First-principles data

crystal & symmetry & system & functional & remark & theoretical E$_{g}$ (direct) [eV] & expt. \\
\hline
rocksalt potassium fluoride & - & (1 1 0) face, slab thickness = 9.4 Å & PBE+D3(BJ) & - & 4.654 & bulk KF (rocksalt, Fm-3m): band gap 10.7 eV \\
BaZn$_{2}$As$_{2}$ & No. 62 & (0 1 0) face, slab thickness = 8.4 Å & HSE06 & - & 1.473 & - \\
SnO2 & P3221 & - & HSEsol & - & 3.331 & SnO2 (rutile, P42/mnm): band gap 3.5 eV \\
rocksalt cesium fluoride & - & (1 1 0) face, slab thickness = 8.4 Å & HSE06@PBE & - & 6.187 & - \\
ordered Mg$_{0.25}$Zn$_{0.75}$O & No. 156 & - & PBE+D3(BJ) & - & 1.397 & Mg0.25Zn0.75O (alloy, P63mc): band gap 3.83 eV (film, optical absorption) \\
Bi2O2Se & I4/mmm & - & HSE06@PBE & - & 2.224 & - \\
ordered Ga$_{0.5}$Al$_{0.5}$N & No. 31 & (1 0 0) face, slab thickness = 4.8 Å & HSE06@PBE & - & 2.736 & - \\
SiO$_{2}$ (silica) & No. 9 & - & rVV10 & - & 5.210 & SiO2 (P42/mnm): optical gap 8.75 eV (single crystal, 290 K, optical absorption threshold) \\
GaAl$_{2}$P$_{3}$ & No. 156 & (11$\bar{2}$0) face, slab thickness = 7.7 Å & HSE06 & - & 2.255 & - \\
Si$_{5}$C$_{3}$Ge$_{2}$ & No. 5 & (1 0 0) face, slab thickness = 11.4 Å & GGA-PBEsol & doubtful: the cells may differ in a second way, such as a distortion that only some of them made, so their differences needn't come from the stated change & 0.450 & - \\
zinc-blende SiGe & F-43m & (110) surface, 6.0 Å film, hydrogen-capped & GGA-PBE & - & 1.547 & - \\
ordered PbS$_{0.5}$Se$_{0.5}$ & No. 99 & (1 1 0) face, slab thickness = 15.3 Å & HSE06@PBE & - & 1.214 & bulk PbS0.5Se0.5 (alloy, Fm-3m): band gap 0.33 eV (300 K) \\
ZrSe$_{2}$ (zirconium diselenide) & No. 14 & (1 0 0) face, slab thickness = 19.2 Å & GGA-PBEsol & - & 0.238 & bulk ZrSe2 (P-3m1): smallest direct gap 1.61 eV \\
BiSb5Se2Te7 & Cm & sheet, 1 layer & LDA & - & 0.916 & - \\
InSb (indium antimonide) & - & film with its surfaces parallel to the (110) planes, thickness ≈ 9 Å, P substituted for the outermost Sb & GGA-PBEsol & - & 0.547 & - \\
YScN$_{2}$ & - & film with its surfaces parallel to the (110) planes, ~10 Å thick ({100} of the parent cubic lattice), outermost Y replaced by Ga & revTPSS & - & 0.292 & - \\